DFT results

Formula & Space group & Case & Theory & Remark & Result & measured \\
\hline
Mg6Sb3As & R-3m & - & DFT-PBEsol & - & formation enthalpy -0.3 eV/atom & - \\
TiHfSrBaO6 & F-43m & biaxially strained by -1.5% in the (001) plane & DFT-PBEsol & - & crystallographic density Dx 7.113 g/cc; average nearest-neighbor distance 2.127 Å; minimum first-shell coordination distance d_min of Sr 2.805 Å; maximum distance from Sr to its first-shell neighbors 2.839 Å; εzz (z normal to the (001) plane) 0.892 % & - \\
NbW2S5Se & - & sheet, -3% uniaxial strain along a shortest lattice vector & rev-vdW-DF2 & - & N(E) within ~0.2 eV of EF 0.417 states/eV per atom; E_strained − E_unstrained 12.34 meV per atom; uniaxial stress as force per unit width (positive for tension) -4.211 N/m & - \\
18H-carborundum & P3m1 & biaxially strained by +1% in the (11-20) plane & Tersoff (force field) & - & E_strained − E_unstrained 3.550 meV per atom; mean in-plane normal stress in the tension-positive convention 5.537 GPa & - \\
fluorite-type cobalt disilicide & - & - & DFT-PBE & - & unit cell dimension a 5.360 Å; crystallographic density Dx 4.965 g/cc; average nearest-neighbor distance 2.321 Å; minimum first-shell coordination distance d_min of Si 2.321 Å; maximum distance from Si to its first-shell neighbors 2.321 Å & a = 5.367 Å (CaF2 type (C1), X-ray diffraction), density = 4.95 g/cm³ (cubic) \\
yttrium dicarbide & P6/mmm & - & DFT-r2SCAN & - & N(E) within ~0.2 eV of EF 0.420 states/eV per atom & - \\
AgCsO & I4/mmm & biaxially strained by +1% in the (001) plane & DFT-PBE & - & E_strained − E_unstrained 0.673 meV per atom; mean in-plane normal stress in the tension-positive convention 0.375 GPa & - \\
AlGaAu6F12 & R-3m & pressurized to 5 GPa & DFT-PBEsol & - & volume per atom 13 Å³/atom & - \\
MgS2 & R-3m & - & DFT-PBEsol & - & unit cell dimension a 3.930 Å; lattice constant c 13.61 Å; crystallographic density Dx 2.419 g/cc; average nearest-neighbor distance 2.252 Å & - \\
Al4Ga3P4As3 & R3m & - & GFN1-xTB (tight binding) & - & VRH shear modulus G 34.67 GPa; Young's modulus (Voigt–Reuss–Hill average) 88.54 GPa; elastic tensor component C11 120.7 GPa; elastic tensor component C12 43.55 GPa; elastic tensor component C13 35.02 GPa; elastic tensor component C33 126.7 GPa & - \\
NiPtCoMn & Pmmm & - & DFT-PBE & - & volume per atom 13 Å³/atom & - \\
hafnium(IV) selenide & P21/c & - & DFT-PBE & without LO-TO splitting & ω_max(Γ) 236 cm⁻¹ & - \\
zinc-blende SiGe & F-43m & - & PET-OMat-S (machine-learned potential) & - & ΔE (vs. Cm phase) 6.79 meV per atom & - \\
AlInCu2S4 & P-3m1 & - & SevenNet-l3i5 (machine-learned potential) & - & formation enthalpy -0.5 eV/atom & - \\
zinc silicon diphosphide & P3m1 & - & DFT-PBE & - & volume per atom 20 Å³/atom & - \\
YAlP2 & P3m1 & - & PET-OMat-S (machine-learned potential) & - & formation enthalpy -0.7 eV/atom & - \\
ScGe2SbTe5 & P3m1 & biaxially strained by -1% in the (0001) plane & DFT-HSE06 & - & calculated Eg^dir 0.665 eV & - \\
Ge4SSe2Te & Pm & - & GW (G₀W₀@PBEsol) & - & calculated Eg^dir 0.928 eV & - \\
Hf2PbSnO6 & Amm2 & - & SevenNet-0+D3(BJ) (machine-learned potential) & - & volume per atom 14 Å³/atom & - \\
BiSnCuAu & P3m1 & - & PET-MAD-S 1.6 (machine-learned potential) & - & volume per atom 22 Å³/atom & - \\
brookite (titanium(IV) oxide) & - & - & rigid-ion Morse (force field) & - & volume per atom 11 Å³/atom & volume = 10.72 Å³/atom (diffraction) \\
RuZrPb2O6 & R3m & - & MACE-MPA-0 (machine-learned potential) & - & lowest optical phonon frequency at Γ (imaginary shown as negative) -96.14 cm⁻¹ & - \\
RuS2 & Pa-3 & on the lattice of RuSe2 & DFT-HSE06 & - & calculated Eg^dir 1.834 eV & unstrained RuS2 (Pa-3): smallest direct gap = 1.85 eV \\
Sc2Ge2Se5 & P-3m1 & - & rev-vdW-DF2 & - & formation enthalpy -1.1 eV/atom & - \\